{"formula": "MoPt2", "sg": "Immm", "case": "(010) biaxial strain, ε = +1%", "xc": "MS-PBEl", "density of states within about 0.2 eV of the Fermi energy [states/eV per atom]": 0.584, "Fermi-surface average of vF [10⁵ m/s]": 5.511, "E(ε) − E(0) [meV atom⁻¹]": 4.172, "average of the two in-plane principal stresses (tension taken as positive) [GPa]": 4.373}
{"formula": "MgScAl6", "sg": "P4/mmm", "xc": "DFT (PBEsol)", "density of states within about 0.2 eV of the Fermi energy [states/eV per atom]": 0.408}
{"formula": "MgTaCo2", "sg": "Fm-3m", "case": "on the lattice of MgTaIr2", "xc": "DFT (PBEsol)", "R at 589 nm [%]": 55.18, "refractive index n (λ = 589 nm)": 3.826, "extinction coefficient κ (λ = 589 nm)": 3.294, "refractive index n (λ = 193 nm)": 1.384, "extinction coefficient κ (λ = 193 nm)": 1.955}
{"formula": "FeRh2S4", "sg": "P-1", "case": "+2% uniaxial strain along [001]", "xc": "PBEsol+DMFT", "maximum long-time d-shell magnetic moment in the paramagnetic phase [Bohr magnetons]": 0.901, "instantaneous d-shell moment (maximum over sites) [Bohr magnetons]": 1.782, "mass enhancement m*/m": 2.128}
{"formula": "Ga2Al3PAs4", "sg": "Imm2", "xc": "DFT (r2SCAN)", "calculated min. direct gap [eV]": 1.674}
{"formula": "Ta2As2P", "sg": "Cm", "xc": "HSE12", "calculated bandgap energy [eV]": 0.00}
{"formula": "MgGeO3", "sg": "P21/m", "xc": "OFR2", "electron effective mass m* [m₀]": 0.37}
{"formula": "K2ZnCl4", "sg": "C2/m", "xc": "hybrid DFT (HSE06)", "calculated min. direct gap [eV]": 5.666}
{"formula": "CCl2OS", "sg": "P21/c", "xc": "SevenNet-l3i5+D3(BJ) (machine-learned potential)", "remark": "doubtful: it relaxed to a cell whose proportions differ from the given one's by over 8%", "polycrystalline shear modulus in the Voigt-Reuss-Hill approximation [GPa]": 3.14, "E_VRH [GPa]": 7.97, "νH": 0.268}
{"formula": "C18H12N4", "sg": "P-1", "xc": "HSE06+D3", "a-axis lattice constant [angstrom]": 6.402, "b lattice parameter [angstrom]": 7.489, "length of lattice vector c [angstrom]": 8.149, "crystallographic density Dx [g/cm³]": 1.282, "average nearest-neighbor distance [angstrom]": 1.140, "shortest H–X distance (X in the first shell) [angstrom]": 1.081, "experiment": "a = 6.389, b = 7.608, c = 8.311 Å (single crystal, 295 K, single-crystal X-ray diffraction, on the paper's own axes)"}
{"formula": "MnCo2Pb", "sg": "Fm-3m", "xc": "PBEsol+DMFT", "maximum long-time d-shell magnetic moment in the paramagnetic phase [Bohr magnetons]": 3.669, "instantaneous d-shell moment (maximum over sites) [Bohr magnetons]": 3.797}
{"formula": "CuZn2P2O8", "sg": "P-1", "case": "(100) biaxial strain, ε = -3.6%", "xc": "GAM", "maximum atom-resolved spin moment [Bohr magnetons]": 0.576}
{"formula": "Ne", "sg": "Im-3m", "case": "(001) biaxial strain, ε = +3%", "xc": "revPBE0", "calculated min. direct gap [eV]": 15.77, "experiment": "unstrained Ne (solid, Fm-3m): band gap = 21.4 eV (between occupied and unoccupied single-particle bands)"}
{"formula": "Mg6SnAl", "sg": "P4/mmm", "case": "(100) biaxial strain, ε = +1.5%", "xc": "DFT (r2SCAN)", "density of states within about 0.2 eV of the Fermi energy [states/eV per atom]": 0.397, "E(ε) − E(0) [meV atom⁻¹]": 3.089, "average of the two in-plane principal stresses (tension taken as positive) [GPa]": 1.298}
{"formula": "Ru2Cu7Al3", "sg": "I-4m2", "xc": "DFT (r2SCAN)", "density of states within about 0.4 eV of the Fermi energy [states/eV per atom]": 0.375, "spin polarization near the Fermi level [%]": -11.68, "maximum atom-resolved spin moment [Bohr magnetons]": 0.626}
{"formula": "B6NP4As", "sg": "P3m1", "xc": "PET-MAD-S 1.6 (machine-learned potential)", "polycrystalline shear modulus in the Voigt-Reuss-Hill approximation [GPa]": 119.4, "E_VRH [GPa]": 290.9, "stiffness matrix element C11 [GPa]": 325.0, "stiffness matrix element C12 [GPa]": 134.5, "stiffness matrix element C13 [GPa]": 37.43, "stiffness matrix element C33 [GPa]": 484.4}
{"formula": "Ba2MnMoO6", "sg": "Fm-3m", "xc": "DFT (PBEsol)", "stiffness matrix element C44 [GPa]": 94.06, "maximum atom-resolved spin moment [Bohr magnetons]": 3.603, "experiment": "ordered moment = 3.87 μB (for Mn, 1.5 K, neutron powder diffraction)"}
{"formula": "rhombohedral Ba2BiTaO6", "case": "external pressure of 4 GPa", "xc": "DD-RSH-CAM", "calculated bandgap energy [eV]": 4.09, "experiment": "Ba2BiTaO6 (R-3): band gap = 3.2 eV (film, 40 nm, optical absorption)"}
{"formula": "HfTi3C2N2", "sg": "Pmmm", "case": "+1% biaxial strain parallel to (001), zero out-of-plane strain", "xc": "MS2", "calculated bandgap energy [eV]": 0.00}
{"formula": "Tl5Br4I", "sg": "C2/m", "xc": "DFT (r2SCAN)", "shortest Tl–X distance (X in the first shell) [angstrom]": 3.311, "distance from thallium to the furthest atom in its first coordination sphere [angstrom]": 3.501}
{"formula": "TeO2Cl2", "sg": "P4/mmm", "xc": "PBEsol+D3", "density of states within about 0.2 eV of the Fermi energy [states/eV per atom]": 0.099}
{"formula": "MnNi2Al5", "sg": "I4/mmm", "xc": "MACE-MPA-0 (machine-learned potential)", "B0 [GPa]": 114}
{"formula": "CdB2C8N8", "sg": "P-3m1", "xc": "DFT-LDA", "remark": "doubtful: it includes the strain energy of another functional's geometry", "enthalpy of formation [eV per atom]": 0.34}
{"formula": "Sc4RuAu2Ga", "sg": "R-3m", "xc": "hybrid DFT (HSE06)", "stiffness matrix element C33 [GPa]": 196.1, "stiffness matrix element C44 [GPa]": 35.04, "νH": 0.344, "polycrystalline P-wave velocity [km/s]": 4.463, "S-wave velocity of the polycrystalline material [km/s]": 2.179, "Debye temperature from elastic constants [K]": 275.4}
{"formula": "MgCu2I4", "sg": "I-42m", "xc": "MS0", "enthalpy of formation [eV per atom]": -0.62}
{"formula": "In2GaP3", "sg": "Immm", "xc": "SCAN", "density of states within about 0.2 eV of the Fermi energy [states/eV per atom]": 0.517}
{"formula": "C4H12Br6O4Ta2", "sg": "P-1", "case": "external pressure of 1.5 GPa", "xc": "r²SCAN+D3(BJ)", "a-axis lattice constant [angstrom]": 6.231, "b lattice parameter [angstrom]": 7.025, "length of lattice vector c [angstrom]": 9.030, "crystallographic density Dx [g/cm³]": 4.282, "average nearest-neighbor distance [angstrom]": 1.491, "shortest O–X distance (X in the first shell) [angstrom]": 1.403, "experiment": "C4H12Br6O4Ta2 (P-1): a = 6.51, b = 7.174, c = 9.206 Å (100 K, X-ray diffraction, on the paper's own axes)"}
{"formula": "Mg5Pt6Al", "sg": "Immm", "xc": "DFT (r2SCAN)", "enthalpy of formation [eV per atom]": -0.96}
{"formula": "VFe5S8", "sg": "Pm", "case": "external pressure of 5 GPa", "xc": "optB88-vdW", "density of states within about 0.4 eV of the Fermi energy [states/eV per atom]": 0.708}
{"formula": "B3AlP3As", "sg": "Pmm2", "xc": "DFT (PBEsol)", "minimum optical phonon frequency ω_min at the Γ point (imaginary modes negative) [cm-1]": 96.39}
{"formula": "V2Ru", "sg": "P-3m1", "xc": "rVV10", "remark": "doubtful: it includes the strain energy of another functional's geometry", "enthalpy of formation [eV per atom]": -0.29}
{"formula": "MnGe2SSe2", "sg": "Imm2", "xc": "DFT (PBEsol)", "maximum atom-resolved spin moment [Bohr magnetons]": 4.094}